Computed values

## monoclinic ZrO2, +2.25% biaxial strain in the (001) plane
DFT-PBE results
calculated band gap: 3.55 eV
experiment: unstrained ZrO2 (monoclinic, P21/c): band gap = 5.83 eV (direct)

## ZrPb3S8, 2D sheet
DFT-HSE06 results
calculated band gap: 0.66 eV

## 3R-CuAlO2, +2.4% biaxial strain in the (0001) plane
DFT (LDA) results
calculated band gap: 1.99 eV

## SrZn2Ge2 (space group #139)
optB88-vdW results
calculated band gap: 0.00 eV
experiment: band gap = 0 eV (metallic, no gap)

## PbSn2O3 (space group #129), +1.5% uniaxial strain along [001], other dimensions held
DFT (LDA) results
calculated band gap: 0.48 eV

## Ga5InN6 (space group P3m1), +1% biaxial strain in the (0001) plane, other dimensions held
DFT-PBE results
calculated band gap: 0.67 eV

## CuCrS2 (space group #160), +3% biaxial strain in the (0001) plane, other dimensions held
DFT-r2SCAN results
calculated band gap: 0.40 eV
experiment: CuCrS2 (R3m): band gap = 0.83 eV (nanostructure, UV-vis-NIR absorption)

## InCl, sheet
DFT (LDA) results
calculated band gap: 2.68 eV

## TiSiN2O (space group #9)
HSE06+D3(BJ)-ATM results
calculated band gap: 3.81 eV

## ordered Ge0.125Si0.875 (space group #25)
RPBE results
calculated band gap: 0.58 eV

## ordered Cs0.5Li0.5NbS3 (space group #155)
DFT-PBEsol results
calculated band gap: 0.00 eV

## SnGe2C (space group #187)
AM05 results
calculated band gap: 0.00 eV

## ordered Mg0.5Cd0.25Zn0.25O (space group #99)
DFT-PBEsol results
calculated band gap: 0.60 eV

## Cu2Co3Ni3 (space group R-3m)
DFT-PBEsol results
calculated band gap: 0.00 eV

## LaRu2Ge2 (space group #139), at 8 GPa
r²SCAN+rVV10 results
calculated band gap: 0.00 eV

## Mo3Nb3Al2C4 (space group #164), -1.5% uniaxial strain along [11-20]
DFT-PBE results
calculated band gap: 0.00 eV